Simulation summary

Ag4CeCa [Imm2]
functional: r2SCAN meta-GGA
remark: the magnetic order is undecided
highest magnetic moment on any atom: 1.10 μB
saturation magnetisation μ_0M_s: 0.10 T
absolute spin polarisation at the Fermi level: 22 %

ZrMnPt6 [P4/mmm]
functional: r2SCAN meta-GGA
highest magnetic moment on any atom: 4.20 μB
saturation magnetisation μ_0M_s: 0.46 T
absolute spin polarisation at the Fermi level: 2 %
energy advantage of parallel spin alignment over the best alternative arrangement: 6 meV per magnetic atom

MnZn13 [C2/m]
functional: r2SCAN meta-GGA
highest magnetic moment on any atom: 4.06 μB
saturation magnetisation μ_0M_s: 0.00 T
absolute spin polarisation at the Fermi level: 0.00 %
energy advantage of parallel spin alignment over the best alternative arrangement: -39.7 meV per magnetic atom

VSn4Ca7Se16 [C2/m]
functional: HSEsol
highest magnetic moment on any atom: 2.47 μB
saturation magnetisation μ_0M_s: 0.00 T

Sn4Ti7 [R-3m]
functional: r2SCAN meta-GGA
highest magnetic moment on any atom: 0.72 μB
saturation magnetisation μ_0M_s: 0.00 T
absolute spin polarisation at the Fermi level: 0.00 %

Mo31SbO48 [R3]
functional: r2SCAN+U
highest magnetic moment on any atom: 1.73 μB
saturation magnetisation μ_0M_s: 0.04 T

RuB31N32 [Imm2]
functional: r2SCAN+rVV10
remark: the magnetic order is undecided
highest magnetic moment on any atom: 0.46 μB
saturation magnetisation μ_0M_s: 0.02 T
energy advantage of parallel spin alignment over the best alternative arrangement: 0.0 meV per magnetic atom

NaYbS2 [R-3m]
functional: r2SCAN+rVV10
highest magnetic moment on any atom: 0.77 μB
saturation magnetisation μ_0M_s: 0.00 T
absolute spin polarisation at the Fermi level: 0.00 %
energy advantage of parallel spin alignment over the best alternative arrangement: -9 meV per magnetic atom
observed: saturation moment per atom 0.4 μB (in a saturating field, in the basal plane, high-field magnetization)

Pd16CrSi15 [Cm]
functional: r2SCAN meta-GGA
highest magnetic moment on any atom: 3.71 μB
saturation magnetisation μ_0M_s: 0.00 T
absolute spin polarisation at the Fermi level: 0.00 %
energy advantage of parallel spin alignment over the best alternative arrangement: -5 meV per magnetic atom

Ba2MnTiO6 [R-3m]
functional: r2SCAN+U
highest magnetic moment on any atom: 2.65 μB
saturation magnetisation μ_0M_s: 0.00 T
energy advantage of parallel spin alignment over the best alternative arrangement: -6 meV per magnetic atom

triclinic copper tungstate [P-1]
functional: r2SCAN+U+rVV10
highest magnetic moment on any atom: 0.74 μB
saturation magnetisation μ_0M_s: 0.00 T
energy advantage of parallel spin alignment over the best alternative arrangement: -9 meV per magnetic atom
observed: ordered moment 0.67 μB (triclinic cuproscheelite, for Cu)

PtCuLa4Ba2O10 [Cmmm]
functional: HSE06 hybrid DFT
remark: the magnetic order is undecided
highest magnetic moment on any atom: 0.68 μB
saturation magnetisation μ_0M_s: 0.04 T
energy advantage of parallel spin alignment over the best alternative arrangement: 0.0 meV per magnetic atom

Fe7Si4O16 [P1]
functional: r2SCAN+U
highest magnetic moment on any atom: 4.01 μB
saturation magnetisation μ_0M_s: 0.08 T
energy advantage of parallel spin alignment over the best alternative arrangement: -40 meV per magnetic atom

Be2MnSi [R3m]
functional: r2SCAN meta-GGA
highest magnetic moment on any atom: 2.62 μB
saturation magnetisation μ_0M_s: 0.00 T
absolute spin polarisation at the Fermi level: 0.00 %
energy advantage of parallel spin alignment over the best alternative arrangement: -184 meV per magnetic atom

VSi23O48 [C2]
functional: r2SCAN meta-GGA
remark: the magnetic order is undecided
highest magnetic moment on any atom: 0.73 μB
saturation magnetisation μ_0M_s: 0.01 T
energy advantage of parallel spin alignment over the best alternative arrangement: 0.0 meV per magnetic atom

NbCuO3F [P-1]
functional: r2SCAN meta-GGA
highest magnetic moment on any atom: 0.70 μB
saturation magnetisation μ_0M_s: 0.00 T
energy advantage of parallel spin alignment over the best alternative arrangement: -7 meV per magnetic atom

Mn3Ge2 [R-3m]
functional: r2SCAN meta-GGA
highest magnetic moment on any atom: 3.23 μB
saturation magnetisation μ_0M_s: 0.00 T
absolute spin polarisation at the Fermi level: 0.00 %
energy advantage of parallel spin alignment over the best alternative arrangement: -96 meV per magnetic atom

Cu6YO8I [Fm-3m]
functional: r2SCAN meta-GGA
remark: the magnetic order is undecided
highest magnetic moment on any atom: 0.45 μB
saturation magnetisation μ_0M_s: 0.24 T
absolute spin polarisation at the Fermi level: 97 %
energy advantage of parallel spin alignment over the best alternative arrangement: 4 meV per magnetic atom

Mn3Cs6Cl14 [P3]
functional: r2SCANh
remark: the magnetic order is undecided
highest magnetic moment on any atom: 4.31 μB
saturation magnetisation μ_0M_s: 0.17 T
energy advantage of parallel spin alignment over the best alternative arrangement: 0.0 meV per magnetic atom

Ga3Ni12Hf [P4/mmm]
functional: r2SCAN meta-GGA
remark: the magnetic order is undecided
highest magnetic moment on any atom: 0.38 μB
saturation magnetisation μ_0M_s: 0.17 T
absolute spin polarisation at the Fermi level: 69 %
energy advantage of parallel spin alignment over the best alternative arrangement: 1 meV per magnetic atom

Ce3Mn4Pb4 [Immm]
functional: r2SCAN meta-GGA
remark: the magnetic order is undecided
highest magnetic moment on any atom: 4.07 μB
saturation magnetisation μ_0M_s: 0.05 T
absolute spin polarisation at the Fermi level: 7 %

Nb3AlC [Pm-3m]
functional: r2SCAN meta-GGA
remark: the magnetic order is undecided
highest magnetic moment on any atom: 0.16 μB
saturation magnetisation μ_0M_s: 0.16 T
absolute spin polarisation at the Fermi level: 1 %
energy advantage of parallel spin alignment over the best alternative arrangement: 1 meV per magnetic atom

Sn2Mn3Cu3Li4O16 [Cm]
functional: r2SCAN+U
highest magnetic moment on any atom: 2.63 μB
saturation magnetisation μ_0M_s: 0.25 T
energy advantage of parallel spin alignment over the best alternative arrangement: -24 meV per magnetic atom

AuCs3 [C2/m]
functional: r2SCAN meta-GGA
highest magnetic moment on any atom: 0.02 μB
saturation magnetisation μ_0M_s: 0.00 T
absolute spin polarisation at the Fermi level: 0.00 %

VY2O5 [C2/c]
functional: r2SCAN+U
remark: the magnetic order is undecided
highest magnetic moment on any atom: 0.71 μB
saturation magnetisation μ_0M_s: 0.10 T
energy advantage of parallel spin alignment over the best alternative arrangement: 0.0 meV per magnetic atom

NbTe5 [P21/m]
functional: r2SCAN+D4
remark: the magnetic order is undecided
highest magnetic moment on any atom: 0.36 μB
saturation magnetisation μ_0M_s: 0.01 T
absolute spin polarisation at the Fermi level: 1 %
energy advantage of parallel spin alignment over the best alternative arrangement: -4 meV per magnetic atom

MnZrAs [Pnma]
functional: r2SCAN+rVV10
highest magnetic moment on any atom: 3.12 μB
saturation magnetisation μ_0M_s: 0.00 T
absolute spin polarisation at the Fermi level: 0.00 %
energy advantage of parallel spin alignment over the best alternative arrangement: -23 meV per magnetic atom

VMn31N32 [I4/mmm]
functional: r2SCAN meta-GGA
highest magnetic moment on any atom: 3.40 μB
saturation magnetisation μ_0M_s: 0.03 T
absolute spin polarisation at the Fermi level: 2 %
energy advantage of parallel spin alignment over the best alternative arrangement: -121.7 meV per magnetic atom

Ti5MnSb2 [I4/mcm]
functional: r2SCAN meta-GGA
highest magnetic moment on any atom: 2.62 μB
saturation magnetisation μ_0M_s: 0.11 T
absolute spin polarisation at the Fermi level: 23 %
energy advantage of parallel spin alignment over the best alternative arrangement: 8 meV per magnetic atom

Hf7BiBaO16 [P1]
functional: r2SCAN0
highest magnetic moment on any atom: 0.13 μB
saturation magnetisation μ_0M_s: 0.04 T

Ba3Co2O7 [Ccce]
functional: r2SCAN meta-GGA
remark: the magnetic order is undecided
highest magnetic moment on any atom: 2.14 μB
saturation magnetisation μ_0M_s: 0.42 T
energy advantage of parallel spin alignment over the best alternative arrangement: 1 meV per magnetic atom

Pr2N [R-3m]
functional: r2SCAN+rVV10
remark: 4f moments left out
highest magnetic moment on any atom: 0.07 μB
saturation magnetisation μ_0M_s: 0.11 T
absolute spin polarisation at the Fermi level: 12 %